DFT results

formula & symmetry & theory & remark & theoretical band-gap energy [eV] & observed \\
\hline
SiC (silicon carbide) & Cmc2$_{1}$ & HSE & - & 3.24 & SiC (6H): band gap 3.02 eV (at low temperature) \\
Cu3Al7O12 & P-31m & an optimally tuned hybrid with spin-orbit coupling & - & 4.64 & - \\
F6InSc & R-3 & r2SCAN0 & - & 9.82 & - \\
TaSbO$_{4}$ & Cc & HSE & - & 3.79 & TaSbO4 (Pna21): band gap 3.7 eV (powder, diffuse reflectance) \\
Sr$_{12}$Tl$_{10}$O$_{17}$ & C2/m & HSE & - & 2.80 & - \\
LiReO$_{4}$ (lithium perrhenate) & I4$_{1}$cd & HSE & - & 5.82 & - \\
ReSm$_{3}$O$_{8}$ & P2$_{1}$/c & HSE & 4f levels left out & 3.04 & - \\
Mg$_{4}$GeS$_{2}$ & Fd-3m & HSE & - & 1.63 & - \\